First-principles data

## MgZn3SSe3 (Cm)
HSE06 hybrid DFT results
remark: without LO-TO splitting
top optical phonon: 336 cm-1

## tetragonal Nb4W (I4/m, No. 87), (001)-plane biaxial strain: +0.75%
DFT (PBEsol) results
remark: without LO-TO splitting
top optical phonon: 224 cm-1

## NaCl-type cadmium sulfide, (110)-plane biaxial strain: -1%
rVV10 results
remark: without LO-TO splitting
top optical phonon: 144 cm-1
experimental value: CdS (F-43m): highest zone-centre phonon 246 cm⁻¹ (film, 4.1 nm, 100 K, in situ resonant Raman)

## tetragonal La6Ti3O2 (I4/mmm, No. 139)
MACE-MPA-0 (machine-learned potential) results
remark: without LO-TO splitting
top optical phonon: 333 cm-1

## trigonal LaYCu2S4 (P-3m1, No. 164), (11-20)-plane biaxial strain: +0.75%
DFT (PBEsol) results
remark: without LO-TO splitting
top optical phonon: 434 cm-1

## Ga2Al5As5Sb2 (R3m)
PET-OMat-S (machine-learned potential) results
remark: without LO-TO splitting
top optical phonon: 364 cm-1

## monoclinic MgAu2F8 (C2/m, No. 12), (001)-plane biaxial strain: -3%
HSE06+D3(BJ) results
remark: without LO-TO splitting
top optical phonon: 667 cm-1

## orthorhombic ordered Mg0.75Zn0.25O (Pmmm, No. 47), 12 GPa
DFT (PBEsol) results
remark: without LO-TO splitting
top optical phonon: 605 cm-1

## Ti3Ga (Pm-3n)
PET-OMAD-S (machine-learned potential) results
remark: without LO-TO splitting
top optical phonon: 276 cm-1

## monoclinic HfO2 (P21/c), -2% biaxial strain in the (010) plane
DFT (PBEsol) results
remark: without LO-TO splitting
top optical phonon: 764 cm-1
experimental value: unstrained HfO2 (P21/c): highest zone-centre phonon 773 cm⁻¹ (Raman scattering)

## lautite (CuAsS)
DFT (PBEsol) results
remark: without LO-TO splitting
top optical phonon: 364 cm-1

## rhombohedral GaAlNAs (R3m, No. 160), using the GaAlNP cell parameters
DFT (PBEsol) results
remark: without LO-TO splitting
top optical phonon: 705 cm-1